DFT results

At the HSE06@PBE level, the (112̄0) face of lithium niobium bismuth oxide Li₂NbBiO₆ [R3̄] (10.4 Å film) shows a calculated smallest direct gap of 2.496 eV.
According to DFT-PBE, the (11-20) surface of ferroelectric LiNbO3 [R3c] (10.4 Å film) has a calculated smallest direct gap of 3.144 eV. Experiment gives bulk LiNbO3 (R3c) a smallest direct gap of 3.9 eV (single crystal, 298 K, direct transition).
At the HSE06@PBE level, tellurite (tellurium(IV) oxide) shows a calculated smallest direct gap of 3.127 eV. Experiment gives it an optical gap of 3.7 eV (optical absorption).
At the DFT (LDA) level, a nanosheet of Y₂GeI₂ [R3̄m] (1 layer) (remark: doubtful: the gap is so narrow that the bands may be crossed or inverted) shows a calculated smallest direct gap of 0.439 eV.